First-principles data

## tetragonal ordered W0.75Mo0.25O3 (P4, no. 75), uniaxial strain ∥ [001]: -1%
GGA-PBE results
E_strain: 0.640 meV per atom
tension-positive uniaxial stress: -1.255 GPa

## rhombohedral Ti2BiLiO6 (R3, no. 146), (0001) plane strained biaxially by -1%
r2SCAN+SOC results
volume: 11.3 A^3/atom

## tetragonal Ga2InP3 (I-4m2, no. 119), uniaxial strain ∥ [100]: -3.6%
r2SCAN+D3(BJ) results
remark: without LO-TO splitting
top zone-centre optical mode: 381 cm^-1

## α-Ti3C2Si
PET-MAD-S 1.6 (machine-learned potential) results
volume: 12.1 A^3/atom
lab value: volume 12.06 Å³/atom (diffraction)